lutetium nickel silicide (Lu2Ni3Si5) (space group Ibam), under uniaxial strain of +2% in the [010] direction, other dimensions fixed / PET-OMat-S (machine-learned potential) / energy relative to the unstrained cell: 3.817 meV/atom / uniaxial stress, positive in tension: 4.072 GPa
NiPt2P2O10 (space group P21/c) / PBE+U / volume: 11.8 Å³/atom
MoO2 (space group P42/mnm), on the lattice of PbO2 / DFT-PBEsol / lowest optical phonon at the zone centre (negative if imaginary): -185.8 cm⁻¹
TiCu (space group P4/nmm), -4.5% biaxial strain in the (001) plane / EAM (force field) (remark: without LO-TO splitting) / highest zone-center phonon frequency: 283 cm-1
B4PAsSb2 (space group Cm) / PET-OMAD-S (machine-learned potential) (remark: without LO-TO splitting) / highest zone-center phonon frequency: 732 cm-1
CdCoO2 (space group Pmc21), spins alternating (100) planes / DFT-PBEsol / density: 6.259 g/cm³ / mean distance to the nearest neighbour: 1.989 Å
Ru2CoPtSi8 (space group R3m) / DFT-PBE / volume: 14.8 Å³/atom
WSiC2 (space group R3m), +0.75% uniaxial deformation along [0001] / PBE+SOC / density of states within about 0.2 eV of the Fermi level: 0.374 states/eV per atom / mean Fermi velocity: 3.378 10⁵ m/s
indium monophosphide (InP), +2.4% biaxial strain parallel to (110), zero out-of-plane strain / DFT-HSE06 / computed smallest direct gap: 0.697 eV; vs lab value: unstrained InP (F-43m): band gap = 1.35 eV (300 K)
SnS, sheet / DFT-PBE / ionization energy: 4.64 eV
CaTiO3 (space group P4mm) / DFT-r2SCAN / volume: 11.7 Å³/atom; vs lab value: CaTiO3 (Pnma): volume = 11.17 Å³/atom (298 K, diffraction)
lutetium scandium manganese phosphide (LuScMn12P7) (space group Pm) / DFT-PBE / volume: 12.5 Å³/atom
hafnium chromium nitride (HfCrN2) (space group Pmm2) / DFT-PBE / density of states within about 0.2 eV of the Fermi level: 0.244 states/eV per atom / mean Fermi velocity: 2.150 10⁵ m/s
ordered Ba0.5Sr0.5TiO3 (space group P4/mmm), at 3 GPa / HSEsol / computed band gap: 3.15 eV; vs lab value: Ba0.5Sr0.5TiO3 (alloy, Pm-3m): optical gap = 3.96 eV (film)
elemental gallium-II (space group I-43d) / DFT-PBE / density of states within about 0.2 eV of the Fermi level: 0.407 states/eV per atom
gadolinium ruthenium silicide (GdRu2Si2) (space group I4/mmm) / DFT-r2SCAN / formation energy: -0.93 eV/atom